Computed values

- MgZn5GaAl3O12 in Cm: r2SCAN+D3(BJ)-ATM computed band-gap energy 2.28 eV
- Y₂LaScSi₄O₁₄ in C2, no. 5: RPBE (remark: doubtful: it includes the strain energy of another functional's geometry) excess enthalpy over a mechanical mixture of C2 YScSi₂O₇ and C2 YLaSi₂O₇ 19.94 meV per atom
- GaInN2 in P3m1, Si substituting for In, 1 in 9: AM05 computed widest band gap in the vicinity of the Fermi level 0.780 eV, computed energy separation between the highest filled and lowest empty states 0.000 eV [measured: In0.5Ga0.5N (alloy, wurtzite, P63mc): band gap 1.75 eV (film, 295 K, optical absorption)]
- HfWO₅ in Pm, no. 6, neutral O vacancy (site 5 of 5), 28-atom cell, from the pure elements: PW91 (remark: doubtful: it includes the strain energy of another functional's geometry) defect formation enthalpy ΔH_f 3.64 eV
- In2Al3As5 in Imm2: MS2 computed direct band gap 1.431 eV
- MgSn3O4 in I4mm, sheet, 2 layers: DFT-r2SCAN (remark: doubtful) electron affinity (EA) 2.52 eV
- Mg₂Ge₃O₈, (100)-oriented slab, about 10 Å thick (on the ordered crystal's own axes), with Sn for the outermost Mg: DFT (LDA) computed band-gap energy 3.33 eV
- VTaC₂ in P4/mmm, no. 123: DFT-PBE a-axis lattice constant 3.081 Å, c-axis lattice parameter 4.333 Å, mass density 10.33 g cm⁻³, average nearest-neighbor distance 2.167 Å, minimum nearest-neighbour distance 2.167 Å
- ordered AlP₀.₅As₀.₂₅Sb₀.₂₅(0 1 0) surface in Cm, no. 8, 4.1 Å film: DFT-PBE average nearest-neighbor distance 2.371 Å, vertical distance between the film's topmost and bottommost nuclei 3.203 Å, minimum nearest-neighbour distance 2.309 Å
- Al, (311) film, about 11 Å thick: optB86b-vdW DOS within ~0.2 eV of E_F 0.425 states/eV per atom
- AlB₂N₃ in Cm, no. 8: PBE0@PBE computed widest band gap in the vicinity of the Fermi level 5.098 eV, computed energy separation between the highest filled and lowest empty states 5.098 eV
- L12 NbZn3 in Pm-3m, (111) surface, 9.1 Å film: DFT-PBEsol DOS within ~0.2 eV of E_F 0.695 states/eV per atom
- Al₃P₂As(1 0 0) surface in Imm2, no. 44, 3.9 Å film: PBE+D3 ionisation energy 5.89 eV
- WC-type zirconium monosulfide(112̄0) surface in P6̄m2, no. 187, 8.6 Å film: PW91 work function Φ 3.11 eV
- Ruddlesden-Popper rubidium tetrachlorocadmate: PBE+D3(BJ) volume per atom 31.5 Å^3/atom
- CsAg₂I₃ in Cmcm, no. 63, neutral I on the Ag site, 24-atom cell, from the pure elements: DFT-PBE (remark: doubtful: it includes the strain energy of another functional's geometry) defect formation enthalpy ΔH_f 0.74 eV
- Bi₃SbTe₆, Pb substituting for Bi (site 1 of 3) in a sheet, 1 in 6: DFT-PBE substitutional energy 0.36 eV
- Sn₂Si₄C₃Ge₃ in P3m1, no. 156, neutral Sn on the Si site (site 1 of 4), 36-atom cell, from the pure elements: PET-OMat-S (machine-learned potential) defect formation enthalpy ΔH_f 0.95 eV
- ordered GaSe₀.₈₇₅S₀.₁₂₅ in P3m1, no. 156, neutral Ga vacancy (site 5 of 8), 48-atom cell: PBE+D3(BJ) average nearest-neighbor outward relaxation at the defect site -0.633 Å, displacement d_max of the most displaced host atom 1.193 Å
- Ta₃CN₂(0 1 0) surface in Amm2, no. 38, 18.3 Å film: MACE-MPA-0 (machine-learned potential) surface energy per unit area 2.34 J/m2
- ZrMoCN in P3m1, no. 156: PET-OMat-S (machine-learned potential) lowest ω_opt(Γ) (< 0 if imaginary) 152.4 cm⁻¹
- Nb₂C (niobium hemicarbide) in P3̄m1, no. 164, (101̄0) slab, 10.8 Å film: DFT-PBEsol (remark: doubtful: it includes the strain energy of another functional's geometry) surface energy per unit area 3.34 J/m2
- HfVS₄, ultrathin sheet: r2SCAN+rVV10 net magnetization 0.17 μB/atom
- Na₂PdC₂ in P3̄m1, no. 164, Rh substituting for Pd, 1 in 6: DFT-r2SCAN a-axis lattice constant 4.450 Å, c-axis lattice parameter 5.234 Å, average nearest-neighbor distance at the 2-coordinate dopant site 1.979 Å, ΔV_atom/V_atom 0.479 %
- Cd4ZnTe5 in R3m: PET-OMAD-S (machine-learned potential) G_VRH 15.20 GPa, Hill-averaged Young's modulus 40.58 GPa, second-order elastic constant C11 63.65 GPa, second-order elastic constant C12 29.32 GPa, second-order elastic constant C13 27.83 GPa, second-order elastic constant C33 72.28 GPa
- Cs₂CdF₄(0 0 1) surface in I4/mmm, no. 139, 14.9 Å film: vdW-DF-cx ionisation energy 5.60 eV
- ordered CdS₀.₅Te₀.₅(112̄0) surface in R3m, no. 160, 4.4 Å film: DFT-PBEsol (remark: doubtful: it includes the strain energy of another functional's geometry) surface energy per unit area 0.23 J/m2
- rock-salt zirconium(IV) carbide(0 0 1) surface, 14.0 Å film: DFT-PBEsol average nearest-neighbor distance 2.288 Å, vertical distance between the film's topmost and bottommost nuclei 11.66 Å, minimum nearest-neighbour distance 2.228 Å
- GaAl2N3 in R3: DFT-PBE computed widest band gap in the vicinity of the Fermi level 3.188 eV, computed energy separation between the highest filled and lowest empty states 3.188 eV [measured: GaAl2N3 (alloy, P63mc): band gap 4.87 eV (film, optical transmittance and reflectance)]
- Ti3CN2 in P-3m1: TPSS DOS within ~0.4 eV of E_F 0.359 states/eV per atom
- Al₂NP(112̄0) surface in P3m1, no. 156, 3.4 Å film: DFT (LDA) surface energy per unit area 0.58 J/m2
- In₅GaSe₆, ultrathin sheet: DFT-PBEsol average nearest-neighbor distance 2.595 Å, thickness excluding van der Waals radii 5.723 Å, a-axis lattice constant 3.933 Å, lattice parameter b 23.87 Å, average distance from Ga to its 4 nearest neighbors 2.519 Å, average distance from In to its 4 nearest neighbors 2.664 Å